Computed values

Formula  Space group  System  Method  Result  experiment
Be4Br6ICl  P1, triclinic  -  LDA  CBM effective mass 0.51 m_e  -
FrRb2Ag3Bi2  R-3m, rhombohedral  -  rev-vdW-DF2  E_f -0.3 eV/atom  -
Nb4Cr  R-3m, rhombohedral  -  MACE-MPA-0 (machine-learned potential)  elastic constant C44 62.59 GPa; Poisson's ratio (Voigt–Reuss–Hill average) 0.424; aggregate compressional wave velocity V_P 5.428 km s⁻¹; speed of sound (shear waves, polycrystal) 1.972 km s⁻¹; Debye temperature from elastic constants 260.7 K  -
H2CdO2  Cm, monoclinic  +3% biaxial strain parallel to (001)  evGW@r²SCAN  theoretical E_gap 4.5 eV  H2CdO2 (P-3m1): band gap = 4.45 eV (nanostructure, 40 nm, optical absorption)